DFT results

Crystal	Space group	System	observed	Method	Remark	Result
Zr16Co2As17	R-3m	-	-	r2SCAN	-	B$_{0}$ 130 GPa
strontium monogermanide (SrGe)	P2$_{1}$2$_{1}$2$_{1}$	(001) surface	-	r2SCAN	-	γ$_{surf}$ 0.66 J m⁻²
CuZn$_{14}$Al$_{9}$V$_{8}$N$_{32}$	P1	Li$_{Zn}$	-	r2SCAN, against HSE06's band edges	-	E$_{A}$ − E$_{V}$ 0.42 eV; ionization energy of the deepest defect level, measured from the nearer band edge 0.42 eV; acceptor-related photoluminescence band maximum ħω_max 1.94 eV; classical barrier for nonradiative carrier capture 3.66 eV
Y16Si11Te	P-4	-	-	r2SCAN	-	B$_{0}$ 71 GPa
Ca$_{7}$MgCd$_{2}$O$_{10}$	Cm	carriers: electrons	-	HSE06	-	minimum vertical separation between the two lowest conduction bands near the CBM (HSE06, up to 5 eV) 1.27 eV
Ti$_{2}$V$_{2}$SnC$_{3}$	P6$_{3}$/mmc	-	-	r2SCAN	the magnetic order is undecided	total magnetic moment per atom 0.18 μ_B/atom
Sc6V13C18	R-3	-	-	r2SCAN	-	ρ$_{calc}$ 5.14 g/cm³; ΔE vs. competing phases 98 meV/atom; crystal binding energy relative to isolated atoms 6.55 eV atom⁻¹; DOS(E$_{F}$) 0.36 per eV per atom
cadmium hydroxide fluoride (Cd(OH)F)	R3m	-	-	r2SCAN+D4	-	ρ$_{calc}$ 4.85 g/cm³; ΔE vs. competing phases 38 meV/atom
BaCu2O4	I41/a	-	-	r2SCAN+U	-	elongation of the crystal's equilibrium form 1; Wulff shape flatness 1.49; Wulff area ratio A$_{hkl}$/A$_{total}$ for the dominant form 38 %; weighted surface energy of the Wulff shape 0.88 J m⁻²; formation energy ΔE$_{f}$ for a 5 nm crystallite -1.282 eV atom⁻¹; Wadell sphericity of the Wulff polyhedron 0.91
V2O5	P-4m2	-	V2O5 (Pmmn): cohesive energy 5.6292 eV per atom (0 K); V2O5 (rhombic, Pmmn): density 3.357 g/cm³ (291 K)	r2SCAN	-	ρ$_{calc}$ 3.43 g/cm³; ΔE vs. competing phases 14 meV/atom; crystal binding energy relative to isolated atoms 5.83 eV atom⁻¹
Ta4W4CuHg	C2/m	-	-	r2SCAN	-	enthalpy of formation 0.01 eV atom⁻¹
Ta$_{2}$Co$_{3}$Si	P6$_{3}$/mmc	(10$\bar{1}$2) surface	-	r2SCAN	-	electron work function 4.12 eV
Ag$_{2}$MgSnSe$_{4}$	I$\bar{4}$2m	-	-	r2SCAN+rVV10	-	total magnetic moment per atom 0.00 μ_B/atom
LiAlC	Pnma	(011) surface	-	r2SCAN+rVV10	-	γ$_{surf}$ 1.24 J m⁻²
Zr3Fe	Pnma	-	Zr3Fe (Cmcm): volume 20.09 Å³/atom (diffraction)	PBEsol	-	average volume per atom 19.4 Å³ per atom
ordered Ge$_{0.75}$Si$_{0.25}$	I$\bar{4}$2d	-	-	HSE06	-	average volume per atom 22.1 Å³ per atom
CsCuHfSe$_{3}$	Cmcm	-	band gap 1.2 eV (powder, diffuse reflectance)	HSE06	-	theoretical direct band gap 1.14 eV
Ti$_{4}$Mo$_{3}$Co	R$\bar{3}$m	(02$\bar{2}$1) surface	-	r2SCAN	-	electron work function 3.86 eV
Pa$_{3}$AsN$_{4}$	R$\bar{3}$m	-	-	r2SCAN	-	ρ$_{calc}$ 10.47 g/cm³; ΔE vs. competing phases 57 meV/atom; crystal binding energy relative to isolated atoms 6.99 eV atom⁻¹
Na$_{4}$BaSrO$_{4}$	P$\bar{3}$m1	-	-	r2SCAN	-	ρ$_{calc}$ 3.98 g/cm³; ΔE vs. competing phases 15 meV/atom; crystal binding energy relative to isolated atoms 3.90 eV atom⁻¹
Sc$_{6}$Cu$_{16}$Si$_{7}$	Fm$\bar{3}$m	-	-	LDA	-	total magnetic moment per atom 0.00 μ_B/atom
RbNaAl$_{2}$Se$_{4}$	C2	-	-	r2SCAN+rVV10	-	theoretical E$_{g}$ 3.01 eV
AcHf$_{2}$NbN$_{4}$	R$\bar{3}$m	-	-	r2SCAN	-	total magnetic moment per atom 0.00 μ_B/atom
CaMgS$_{2}$	R$\bar{3}$m	(10$\bar{1}$4) surface	-	r2SCAN	-	valence band maximum below the vacuum level 5.28 eV